First-principles data

[OFR2] Bi2O2Se (I4/mmm, no. 139), at 7.5 GPa: atomic volume = 17 A^3/atom [lab value: Bi2O2Se (I4/mmm) at ambient pressure: volume 18.49 Å³/atom (diffraction)]
[PET-OMat-S (machine-learned potential)] Sc2Ru2Al (Immm, no. 71): atomic volume = 18 A^3/atom
[TM] Co2RhNi3Mg6 (Immm, no. 71): atomic volume = 14 A^3/atom
[SCAN] ScAlCO (P63mc, no. 186): atomic volume = 12 A^3/atom [lab value: ScAlCO (R-3m): volume 11.55 Å³/atom (293 K, diffraction)]